Calculated properties

crystal & space group & case & theory & remark & result & experiment \\
\hline
NbTi8 (110) surface & I4/mmm & thickness t = 18.4 Å & hybrid DFT (HSE06) & - & work function 3.98 eV & - \\
Sc4BBr3Cl2 & P-1 & I dopant on a Br site (I_Br) (site 1 of 2), 1 of 9 replaced & r2SCAN+SOC & doubtful: it includes the strain energy of another functional's geometry & substitution energy 0.89 eV & - \\
BiZr (001) surface & P2_13 & thickness t = 8.6 Å & hybrid DFT (HSE06) & - & work function 3.92 eV & - \\
Ge4SSe3 & - & Ga dopant on a Ge site (Ga_Ge) (site 3 of 4) in a sheet, 1 of 16 replaced & DFT (PBEsol) & - & work function 4.37 eV & - \\
Na2Co2CaBa3N2 & Fmmm & - & DFT (PBEsol) & - & transverse speed of sound in a polycrystal 2.346 km/s; elastic Debye temperature 273.8 K & - \\
In2Y3Sr (110) surface & Pmc2_1 & thickness t = 4.7 Å & optPBE-vdW & doubtful: it includes the strain energy of another functional's geometry & surface energy 1.05 J/m2 & - \\
SnAu8Ca2 & P-1 & neutral Ca vacancy (V_Ca), 33-atom simulation cell & DFT (PBEsol) & - & mean outward shift of the defect site's first shell of neighbours -0.036 Å; largest shift of a host atom 0.174 Å & - \\
Nb4B2SnGe & P-6m2 & neutral Sn-on-Ge antisite (Sn_Ge), vs. pure elements, 32 atoms/cell & MACE-MPA-0 (machine-learned potential) & - & formation energy 0.72 eV & - \\
Ti2ZrMoC4 & R3m & (11-20) surface, 6.2 Å film & PBEsol+DMFT & - & largest lasting moment of a d shell in the paramagnet 0.107 μB; largest instantaneous moment of a d shell 1.717 μB; mass enhancement of the quasiparticles 1.070 & - \\
PtPd4Co4Fe & Pmm2 & - & DFT (r2SCAN) & - & magnetic moment 1.30 μB/atom & - \\
Ga4Al2Te3S3 & Cm & - & PBEsol+D3 & doubtful & hole mass (harmonic mean over directions) 0.702 m_e & - \\
YHBrI & P6_3mc & Se dopant on a Br site (Se_Br), 1 of 8 replaced & r2SCAN+D3(BJ)-ATM & doubtful & net spin moment of the cell 0.905 μB; largest spin moment on one atom 0.374 μB & - \\
Zn7Rh & Fm-3m & neutral Zn vacancy (V_Zn) (next to 12 Zn), 32-atom cell, Rh-rich growth conditions & vdW-DF-cx & doubtful: it includes the strain energy of another functional's geometry & formation energy 0.41 eV & - \\
NbRu5Si4 & P4/mmm & - & OFR2 & doubtful & density of states within about 0.2 eV of the Fermi level 0.362 states/eV per atom & - \\
Ru6ZrSc5 & C2/m & Ti dopant on a Sc site (Ti_Sc) (site 3 of 3), 1 of 10 replaced & DFT (PBEsol) & - & density of states within about 0.4 eV of the Fermi level 0.762 states/eV per atom & - \\
Ga6Ni4Ca & P-6m2 & - & OFR2 & - & volume 14.4 Å³/atom & - \\
In7As3Sb4 & Cm & neutral In-on-As antisite (In_As) (site 2 of 3), 42-atom simulation cell & DFT (r2SCAN) & - & mean outward shift of the defect site's first shell of neighbours 0.090 Å; largest shift of a host atom 0.120 Å & - \\
CuPt2SrSi2 & P-3m1 & - & r2SCAN+SOC & - & density of states within about 0.4 eV of the Fermi level 0.327 states/eV per atom & - \\
Pd2Se3 & R-3c & neutral Pd-on-Se antisite (Pd_Se), 30-atom simulation cell & DFT (r2SCAN) & - & density of states within about 0.4 eV of the Fermi level 0.512 states/eV per atom & - \\
Ag5Al3 & I4mm & Li substituting for Ag (site 2 of 4), 20% Li & DFT (r2SCAN) & - & lattice constant a 4.067 Å; lattice constant c 15.73 Å; mean distance from the doped site to its 12 nearest neighbours 2.809 Å; change in volume per atom -1.785 % & - \\
Sn2MoO6 & P4_2/mnm & - & hybrid DFT (HSE06) & doubtful: it includes the strain energy of another functional's geometry & formation energy -1.72 eV/atom & - \\
W3GeSi5 & Fmm2 & Nb dopant on a W site (Nb_W) (next to 3 Ge and 7 Si), 16.7% Nb doping & DFT-LDA & - & density of states within about 0.4 eV of the Fermi level 0.217 states/eV per atom & - \\
Ge5Sb3 & Pm-3m & - & DFT-LDA & doubtful: the cell and its end members may not have kept one structure & energy of mixing from Sb and Ge in the R-3m structure 34.71 meV/atom & - \\
HfNbZn2 & P4/mmm & - & mBEEF & - & density of states within about 0.4 eV of the Fermi level 0.597 states/eV per atom & - \\
Zn2HgSSe2 (010) surface & Cm & thickness t = 8.0 Å & hybrid DFT (HSE06) & - & electron affinity 3.94 eV & - \\
BiPbFr (100) surface & Imm2 & thickness t = 10.3 Å & DFT (PBEsol) & - & ionization potential 3.06 eV & - \\
ReMoAu10 & Imm2 & - & hybrid DFT (HSE06) & doubtful & energy of mixing from MoAu5 and ReAu5 in the P-62m structure 0.228 meV/atom & - \\
Ba2BiTaO6 & C2/m & Ru substituting for Bi, 1 in 4 & B3LYP & - & computed widest gap near the Fermi level 2.166 eV; computed gap between filled and empty levels 2.166 eV; net spin moment of the cell 1 μB; largest spin moment on one atom 0.691 μB & Ba2BiTaO6 (R-3): band gap 3.2 eV (film, 40 nm, optical absorption) \\
CaLi2I4 & C2/m & - & DFT (PBEsol) & - & electron effective mass 0.73 m_e & - \\
InSc6YN8 & P4/mmm & neutral In-on-Sc antisite (In_Sc) (site 2 of 3), 32-atom simulation cell & DFT (r2SCAN) & - & mean outward shift of the defect site's first shell of neighbours 0.046 Å; largest shift of a host atom 0.056 Å & - \\
AlZr4Ge7 & C2 & neutral Al vacancy (V_Al), 48-atom simulation cell & hybrid DFT (HSE06) & - & density of states within about 0.4 eV of the Fermi level 0.239 states/eV per atom & - \\
CuScOS (100) surface & P4/nmm & thickness t = 14.4 Å & OFR2 & doubtful: it includes the strain energy of another functional's geometry & surface energy 0.76 J/m2 & - \\